We ran SevenNet-l3i5 (machine-learned potential) on a neutral Ti vacancy in Ti2CS in P63/mmc (32-atom cell, from the pure elements) and found that its formation energy is 4.33 eV. When a neutral Zr vacancy in HfZrO4 in Cmmm (24-atom cell, from the pure elements) is calculated with DFT-PBE (remark: doubtful), the formation energy is 16.50 eV. As measured, WTe2 (Pmn21) has a work function of 4.9 eV ((001) face, laser ARPES). When a two-dimensional crystal of orthorhombic WTe₂ (2-layer-thick film) is calculated with PBE+D3(BJ) (remark: doubtful: the result may have an error that comes from the set-up or the analysis), the work function is 4.36 eV. We ran DFT-PBEsol on tetragonal ordered W₀.₅Mo₀.₅O₃ in No. 103 and found that its calculated widest gap near the Fermi level is 0.806 eV and its calculated gap between filled and empty levels is 0.806 eV. We ran SevenNet-l3i5 (machine-learned potential) on IrPdGe in P4/nmm and found that its formation energy is -0.27 eV/atom. We ran PW91 on a neutral Sn vacancy in cubic BaSnO3 in Pm-3m (40-atom cell, from the pure elements) (remark: doubtful: it includes the strain energy of another functional's geometry) and found that its formation energy is 9.23 eV. When rhombohedral ordered In₀.₅Al₀.₅Sb in No. 160 is calculated with PET-MAD-S 1.6+D3(BJ) (machine-learned potential), the volume is 31.6 Å³/atom. We ran r2SCAN+D3(BJ) on a sheet of W2SSe3 in C2/m (2 layers) and found that its hole mass (harmonic mean over directions) is 1.210 m_e. We ran DFT-PBEsol on Ni replacing Co (Ni(Co)) in rhombohedral intermetallic RhCo in No. 166 (substitution level 1/16) (remark: doubtful) and found that its net spin moment of the cell is 31.95 μB. We ran HSE06@PBE on hexagonal CaKCO₃F in No. 187 and found that its calculated widest gap near the Fermi level is 6.185 eV and its calculated gap between filled and empty levels is 6.185 eV. When a neutral Sn vacancy in δ-AuSn in P63/mmc (32-atom cell, Au-rich) is calculated with DFT-PBEsol, the formation energy is 1.18 eV. We ran DFT-PBEsol on monoclinic intermetallic Ni₃In₂Bi₂ (001) in No. 12 (thickness t = 5.1 Å) and found that its surface energy is 0.52 J/m2. When neutral Ga on the As site (Ga(As)) (site 2 of 6) in trigonal In₃GaAl₂As₆ (indium gallium aluminum arsenide) in No. 156 (calculated in a cell of 36 atoms) is calculated with PBEsol+D3(BJ) (remark: doubtful: the moment doesn't fit the electron count, so bands are partly filled on this k-mesh), the calculated gap between filled and empty levels is 0.000 eV. When trigonal Si₂CGe (112̄0) in No. 156 (thickness t = 3.4 Å) is calculated with DFT-PBEsol, the mean distance to the nearest neighbour is 1.927 Å, the distance between the film's outermost nuclei is 2.877 Å and the shortest distance between two atoms is 1.771 Å. When Si replacing Al (Si(Al)) in perovskite AlTi₃C (substitution level 1/8) is calculated with DFT-PBEsol, the density of states within about 0.4 eV of the Fermi level is 0.664 states/eV per atom. When monoclinic W₂MoC₃ (tungsten molybdenum carbide) in No. 8 is calculated with SCAN (remark: doubtful: it includes the strain energy of another functional's geometry), the formation energy is -0.12 eV/atom. We ran MACE-MPA-0 (machine-learned potential) on the (11-20) surface of hexagonal La2O3 in P-3m1 (9.8 Å film) and found that its surface energy is 1.01 J/m2. When SnGeSeS in Amm2 is calculated with DFT-PBE (remark: doubtful: it includes the strain energy of another functional's geometry), the formation energy is -0.31 eV/atom. When monoclinic FeCoSi₄ (iron cobalt silicide) in No. 12 is calculated with DFT-PBEsol, the calculated band gap is 0.00 eV. When N replacing C (N(C)) in Nb₂CAs MAX phase (12.5% N doping) is calculated with DFT-PBEsol, the density of states within about 0.4 eV of the Fermi level is 0.371 states/eV per atom. We ran DFT-PBEsol on CrNi3 in P-6m2 and found that its net magnetic moment is 0.19 μB/atom. We ran rev-vdW-DF2 on rhombohedral ordered Sn₀.₂Si₀.₃Ge₀.₅ in No. 160 (remark: doubtful: it includes the strain energy of another functional's geometry) and found that its formation energy is 0.10 eV/atom. When trigonal Mn₂CaPAs in No. 156 is calculated with DFT (LDA), the calculated band gap is 0.00 eV. When Mg3Zn2O5 in R-3m is calculated with DFT-PBEsol, the lattice constant a is 3.001 Å and the lattice constant c is 36.55 Å. As measured, bulk InSe (rhombohedral, R3m) has a smallest direct gap of 1.35 eV. We ran HSE06@PBE on a sheet of gamma-InSe in R3m (1 layer) and found that its calculated smallest direct gap is 2.371 eV. We ran DFT-PBE on the (010) surface of orthorhombic Au₂O₃ (gold oxide) in No. 43 (thickness t = 13.0 Å) and found that its ionization energy is 6.55 eV. When monoclinic AlAgSSe (010) in No. 9 (thickness t = 4.2 Å) is calculated with PBE+D3(BJ), the electron affinity is 3.49 eV. When baddeleyite-type HfO₂ (010) (thickness t = 5.2 Å) is calculated with DFT-PBE (remark: doubtful: it includes the strain energy of another functional's geometry), the surface energy is 2.56 J/m2. When Zn replacing Pt (Zn(Pt)) in tetragonal intermetallic W₆RhPt in No. 123 (substitution level 1/4) is calculated with DFT-PBEsol, the lattice constant a is 3.944 Å, the lattice constant c is 7.851 Å, the mean distance from the doped site to its 12 nearest neighbours is 2.779 Å and the change in volume per atom is -0.262 %. Experiment gives TlInTe2 (I4/mcm) a = 8.494 Å. When TlSe-type TlInTe₂ is calculated with DFT-PBEsol, the lattice constant a is 7.999 Å, the lattice constant c is 7.325 Å and the density is 8.140 g/cm³. We ran DFT-PBE on trigonal ordered In₀.₂₅Ga₀.₇₅As in No. 156 (remark: doubtful: the cell and its end members may not have kept one structure) and found that its energy of mixing from InAs and GaAs in the P63mc structure is 21.93 meV/atom. We ran DFT-PBEsol on Sb replacing Zn (Sb(Zn)) in tetragonal ZnAl₂O₄ (zinc aluminum oxide) in No. 141 (substitution level 1/4) (remark: doubtful) and found that its substitution energy is 5.43 eV.